DFT results

Calculations on Zn5SeTe4 (space group R3m, #160) with r2SCAN meta-GGA yield an electron effective mass m* of 0.14 m0.
With RPBE, we obtain for the (010) surface of Sc4AlN5 (space group Immm) (4.4 Å film) a theoretical E_gap of 0.82 eV.
With DFT-LDA, we obtain for an ultrathin sheet of tungsten disulfide (space group P63/mmc, #194) (2L) an EA of 4.21 eV. When WS2 (R3m) is measured, the electron affinity is 3.62 eV (film, 1 layer, inverse photoemission with UPS).
Calculations on a Sr2Ca2SiGe(1 0 0) slab (space group Pmn21, #31) (9.8 Å thin film) with HSE06@PBE yield a theoretical minimum direct energy gap of 0.586 eV.
With DFT (PBE), we obtain for the (100) surface of YB4 (space group P4/mbm) (3.5 Å film) a vacuum work function of 3.48 eV. In experiments on YB4 (phase not stated), the work function is 3.45 eV (1890 K, effective work function, approximate, thermionic emission).
With DFT (PBEsol), we obtain for the Si_Ge^{0} defect in GeSiO4 (space group Pmn21, #31) (48-atom host supercell) an average displacement of first-nearest-neighbor atoms away from the defect site of -0.074 angstrom and a displacement d_max of the most displaced host atom of 0.086 angstrom.
With PET-MAD-S 1.6 (machine-learned potential), we obtain for the V_Al^{0} defect (site 3 of 3) in GaAl5 (space group C2/m, #12) (supercell size: 36 atoms, chemical potential limit: Ga-rich) a formation enthalpy of 0.49 eV.
Calculations on a CdZnTe2(11-20) slab (space group P3m1, #156) (4.5 Å thin film) with DFT (PBE) yield an average nearest-neighbor distance of 2.641 angstrom, a distance between the top and bottom atomic planes of the slab of 2.916 angstrom and a min. internuclear distance of 2.593 angstrom.
Calculations on a thin (110)-oriented layer of InLiO (slab thickness of about 9 Å, indexed in the ordered cell, In atoms nearest the surface replaced with Tl) with DFT (PBE) yield a D(E) averaged from about 0.2 eV below to about 0.2 eV above E_F of 0.215 states/eV per atom.
Calculations on a sheet of AgP2BiSe6 (space group R-3) (2 layers) with r2SCAN+D3(BJ) yield a theoretical E_gap of 1.80 eV. In experiments on bulk AgP2BiSe6 (R-3), the band gap is 1.44 eV (single crystal, optical transmission).
With DFT (PBE), we obtain for a (111) film of Zr3Cd (about 8 Å thick, with Tl for the outermost Cd) a D(E) averaged from about 0.2 eV below to about 0.2 eV above E_F of 1.690 states/eV per atom.
With AM05, we obtain for a Fe5Ni(0 1 0) slab (space group Cmmm, #65) (7.8 Å thin film) a total magnetic moment per atom of 2.18 μ_B/atom.
With PBE+D3(BJ), we obtain for an α-quartz germanium dioxide(0001) slab (space group P3121, #152) (7.6 Å thin film) a valence band maximum below the vacuum level of 8.03 eV.
Calculations on In4SbAs2P (space group P-42m) with HSE03 yield a theoretical E_gap of 0.00 eV.
With r2SCAN+rVV10, we obtain for Ge substituting for P (next to 2 Cd and 2 Ta) in Cd2GaTaP4 (space group Pmm2) (1 in 16) a maximum site-projected spin moment of 0.125 μB.
Calculations on In2GaAlN4 (space group Pm) with DFT (PBEsol) yield an enthalpy of mixing ΔH_mix from the Pm end members Ga3AlN4 and In3AlN4 of -1.855 meV/atom.
With MACE-MPA-0 (machine-learned potential), we obtain for the V_S^{0} defect (next to 6 W) in TiWCS (space group P-6m2, #187) (relative to the pure elements, supercell of 32 atoms) a formation enthalpy of 2.09 eV.
Calculations on zinc blende aluminum nitride with DFT-LDA yield a volume of 10.2 Å³/atom. When AlN (P63mc) is measured, the volume is 10.43 Å³/atom (diffraction).
Calculations on a thin (001)-oriented layer of rubidium borohydride (slab thickness of about 10 Å, indexed in the ordered cell, H atoms nearest the surface replaced with Cl) with optB88-vdW yield a theoretical E_gap of 1.22 eV.
With DFT (PBEsol), we obtain for the V_P^{0} defect in GaAlPSb (space group P3m1, #156) (relative to the pure elements, supercell of 36 atoms) (remark: doubtful) a formation enthalpy of 2.07 eV.
Calculations on the In_Al^{0} defect in AlInGa2O6 (space group R3, #146) (relative to the pure elements, supercell of 40 atoms) with r2SCAN meta-GGA (remark: doubtful) yield a formation enthalpy of 4.21 eV.
Calculations on a PbZnO2(0 1 0) slab (space group P21/m, #11) (5.5 Å thin film) with MACE-MPA-0+D3(BJ) (machine-learned potential) yield a surface formation energy of 0.67 J/m².
With r2SCAN+D3(BJ), we obtain for the Zr_Bi defect in CuBiSCl2 (space group Cmcm, #63) (dopant: Zr, 25%) a net spin magnetisation per cell of 1 μB and a maximum site-projected spin moment of 0.631 μB.
Calculations on the Sn_As defect in Ga2AsBi (space group R3m, #160) (1 out of 13) with PBE+D3(BJ) (remark: doubtful: it includes the strain energy of another functional's geometry) yield a ΔE_sub of 0.35 eV.
With PW91, we obtain for BaMoAsPO8 (space group Cm, #8) a theoretical E_gap of 0.00 eV.
Calculations on ZrPbSi3Ge5 (space group Imm2, #44) with DFT (PBE) yield a D(E) averaged from about 0.4 eV below to about 0.4 eV above E_F of 0.312 states/eV per atom.
With HSE06@PBE, we obtain for the S_Te defect (site 1 of 2) in Zn2SeTe (space group P2, #3) (1 out of 6) a theoretical widest DOS gap near the Fermi level E_F of 1.309 eV and a theoretical electronic gap between occupied and empty levels of 1.309 eV. In experiments on undoped ZnSe0.5Te0.5 (alloy, F-43m), the band gap is 2.12 eV.
Calculations on the As_Te defect (site 1 of 3) in W2SeTe3 (space group P3m1, #156) (dopant: As, 8.33%) with rVV10 yield an a-axis length of 3.532 angstrom, a c of 13.92 angstrom, a mean distance between the dopant and its 3 nearest neighbours of 2.574 angstrom and a lattice volume change on a per-atom basis of -1.355 %.
With PET-OMat-S (machine-learned potential), we obtain for the Zn_In defect in InGaN2 (space group P3m1, #156) (1 out of 9) a ΔE_sub of 0.39 eV.
Calculations on TiNbCN (space group P4/mmm) with DFT (PBE) (remark: without LO-TO splitting) yield a highest-frequency Γ mode without LO–TO splitting of 583 cm-1.
Calculations on the (1 1 0) facet of stishovite (silica) (14.8 Å thin film) with DFT (PBEsol) yield a valence band maximum below the vacuum level of 7.92 eV. Measurements on SiO2 (amorphous) find an ionisation energy of 9.4 eV.
Calculations on the Al_Si defect (site 2 of 4) in Ir2PtNiSi4 (space group Pm, #6) (1 out of 16) with DFT (PBE) yield a ΔE_sub of -0.05 eV.